First-principles data

When Al₈Cu₃Ir [No. 21] (+1.5% equibiaxial strain in (010)) is calculated with DFT (r2SCAN), the average volume per atom is 15 Å³/atom. When Ga₈P₃As₃Sb₂ [No. 6] is calculated with GFN1-xTB (tight binding), the average volume per atom is 25 Å³/atom. When Ge2SbGaTe5 [P3m1] is calculated with rev-vdW-DF2, the average volume per atom is 28 Å³/atom. When spinel Ga₂MgO₄ [No. 227] (at 3 GPa) is calculated with DFT (PBE), the average volume per atom is 11 Å³/atom. When GaAlSb2 [Cm] is calculated with MACE-MPA-0 (machine-learned potential) (remark: without LO-TO splitting), the highest optical phonon frequency at Γ is 285 cm-1. We ran Stillinger-Weber (force field) on Cd2Hg2STe3 [Pm] (+2.4% biaxial strain in the (100) plane) and found that its average volume per atom is 32 Å³/atom. We ran DFT (PBEsol) on AlScGaInSe₆ [No. 146] and found that its computed band gap Eg is 0.8 eV. We ran GW (G0W0@PBEsol) on ordered Si₀.₆₂₅Ge₀.₃₇₅ [No. 215] and found that its computed direct band gap is 0.876 eV. We ran DFT (r2SCAN) on A15 V₃Si (in the V₃Ge lattice) and found that its ⟨dNN⟩ is 2.438 Å and its mean distance d_avg of the 12 nearest atoms from the Si site is 2.647 Å. We ran MACE-MPA-0 (machine-learned potential) on ordered Mg₀.₇₅Zn₀.₂₅O [No. 166] and found that its average volume per atom is 10 Å³/atom. When In₃SbTe₆ [No. 160] is calculated with rev-vdW-DF2, the average volume per atom is 31 Å³/atom. When Sn3Si5 [Pm] is calculated with SevenNet-l3i5 (machine-learned potential), the lowest optical phonon frequency at Γ (imaginary shown as negative) is 62.16 cm-1. Measurements on unstrained NiFe (P4/mmm) find a volume of 11.49 Å³/atom (diffraction). When L10 NiFe [No. 123] (+2% equibiaxial strain in (001)) is calculated with DFT (LDA), the average volume per atom is 11 Å³/atom. We ran DFT (PBE) on Cd₂MgSSe₂ [No. 44] (-2.4% equibiaxial strain in (001)) (remark: without LO-TO splitting) and found that its highest optical phonon frequency at Γ is 321 cm-1. We ran DFT (PBE) on Hf₂CaBaO₆ [No. 44] and found that its mass per unit volume is 7.483 g/cm3, its ⟨dNN⟩ is 2.179 Å, its unit cell dimension a is 5.870 Å, its b is 8.187 Å, its unit-cell edge length c is 5.822 Å and its mean distance d_avg of the 6 nearest atoms from the Hf site is 2.098 Å. When a free-standing 2D crystal of CdSeMoO₆ is calculated with WC, the directional harmonic mean hole mass ⟨1/mh*⟩⁻¹ is 2.071 mₑ. When Ga2AlN3 [P3m1] (+0.8% uniaxial strain along [0001]) is calculated with DFT (PBEsol), the lowest optical phonon frequency at Γ (imaginary shown as negative) is 121.4 cm-1, the ε∞ (isotropic average) is 5.427, the orientationally averaged refractive index in the long-wavelength limit is 2.330 and the optical birefringence (extraordinary minus ordinary) is 0.006. We ran HSE06@PBE on HfZrO4 [Pc] (-2% uniaxial strain along [010]) and found that its computed band gap Eg is 5.9 eV. We ran PET-OMat-S (machine-learned potential) on GeSi₂C₃ [No. 119] and found that its lowest optical phonon frequency at Γ (imaginary shown as negative) is 232.6 cm-1. We ran PBE+U on Cr₃SbF₁₂ [No. 229] and found that its average volume per atom is 16 Å³/atom. When BiInO3 [R32] (+2.25% shear strain between [1-100] and [11-20]) is calculated with DFT (PBEsol), the computed direct band gap is 1.663 eV. In experiments on TiC (Fm-3m), the formation enthalpy is -185 kJ/mol (NaCl type, 298 K). We ran PET-OMAD-S (machine-learned potential) on rock-salt TiC [No. 225] and found that its ΔHf is -0.9 eV/atom. We ran r²SCAN+D3(BJ) on Mo₂W₂S₇Se [No. 6] (-2.4% equibiaxial strain in (001)) and found that its longest S bond length in the first coordination shell is 2.395 Å and its strain perpendicular to the (001) plane is 0.963 %. When HfGeN2 [P4/mmm] is calculated with RPBE, the density of states within about 0.2 eV of the Fermi energy is 0.350 states/eV per atom and the ⟨vF⟩ is 6.884 10⁵ m/s. When Ti2NbN3 [P-3m1] (+1.5% uniaxial strain along [0001], other dimensions held) is calculated with LDA (VWN), the density of states within about 0.2 eV of the Fermi energy is 0.459 states/eV per atom. We ran PET-OMat-S (machine-learned potential) on WTiO₅ [No. 38] (+1.2% equibiaxial strain in (001)) and found that its strain-induced change in total energy is 5.833 meV per atom and its mean in-plane normal stress in the tension-positive convention is 5.679 GPa. We ran DFT (r2SCAN) on VTaO₅ [No. 6] and found that its computed direct band gap is 1.720 eV. When Al₆Cu₂Rh [No. 10] is calculated with MS2, the density of states within about 0.2 eV of the Fermi energy is 0.314 states/eV per atom. When PbSi₃C₂Ge₂ [No. 156] is calculated with rVV10, the mass per unit volume is 5.568 g/cm3, the ⟨dNN⟩ is 2.186 Å, the unit cell dimension a is 3.226 Å, the unit-cell edge length c is 15.24 Å and the mean first-shell distance ⟨R⟩ for the Pb site is 2.516 Å. We ran DFT (PBEsol) on Hf3Sn3N8 [R-3m] and found that its average volume per atom is 13 Å³/atom. We ran SevenNet-0 (machine-learned potential) on InSc₂YN₄ [No. 123] and found that its compression modulus is 193 GPa. We ran DFT (r2SCAN) on ScBi2FeO6 [R3] and found that its largest local magnetic moment (spin contribution) is 4.093 μ_B.